Calculated properties

crystal, symmetry, theory, result, experimental value
La2Pd3PtIn2 intermetallic, P3m1, DFT-r2SCAN, theoretical band gap with SOC 0.00 eV, -
Zn2InAsO6, C2/c, DFT-r2SCAN, G 58.4 GPa; E 156 GPa; Poisson's ratio 0.34; D_calc 6.12 g/cm³; B 156 GPa; elastic anisotropy (universal index) 1.6, -
K2PdBr4, P4/mmm, r²SCAN+rVV10 shifted to the HSE06 gap, "ordinary refractive index at 589 nm 2.00; n (E ∥ c, λ = 589 nm) 1.67", -
ScTaCo4 intermetallic, F-43m, DFT-r2SCAN, ΔEf -0.14 eV per atom, -
lithium thallium neptunium sulfide Li2Tl2NpS4, C2/m, DFT-r2SCAN, modulus of the Np atomic spin moment with SO coupling 2.79 μ_B; net spin magnetic moment including spin–orbit interaction 2.86 μB per formula unit, -
SmZnTl intermetallic, P6_3/mmc, DFT-r2SCAN, bulk elastic modulus 68 GPa, -
cesium thallium bromide CsTlBr4, P2_12_12_1, r²SCAN+rVV10, electron effective mass mn* (density of states) 0.73 m_e; Nc at room temperature 1.6e+19 per cm³; energy separation to the next conduction band 0.05 eV; hole effective mass 3.5 m_e; valence-band density-of-states effective mass 5.7 m_e; valence-band effective DOS at room temperature 3.4e+20 per cm³, -
TiCrRhAl intermetallic, F-43m, DFT-r2SCAN, theoretical E_gap 0.00 eV, -
chromium titanium selenide CrTi2Se6, C2/m, r²SCAN+rVV10, average atomic basin volume of chromium from Bader analysis 10.2 Å3; average atomic basin volume of titanium from Bader analysis 9.4 Å3; average atomic basin volume of selenium from Bader analysis 28.2 Å3, -
LaTiTaIr2 intermetallic, I-4m2, DFT-r2SCAN, Fermi-level density of states g(EF) in the presence of SOC 0.59 per eV per atom; E_coh with spin-orbit coupling 6.56 eV per atom, -
TiRuRhIr intermetallic, Pmmm, DFT-r2SCAN, Fermi-level density of states g(EF) in the presence of SOC 1.03 per eV per atom; E_coh with spin-orbit coupling 6.16 eV per atom, -
potassium rhodium plutonium sulfide KRhPu2S4, Cmcm, DFT-r2SCAN, density of states at the Fermi level 0.84 per eV per atom, -
K2CeInBr8, P2/m, r²SCAN+U, theoretical E_gap 1.83 eV, -
Y5Mg4Pd intermetallic, P4/mmm, DFT-r2SCAN, ΔEf -0.26 eV per atom, -
AlSb2Te2BrCl4, C2/c, r²SCAN+rVV10, atomic volume 28.9 Å3/atom, "volume 28.50 Å³/atom (100 K, diffraction)"
indium sulfide In5S8, F-43m, DFT-r2SCAN, ΔEf -0.64 eV per atom, -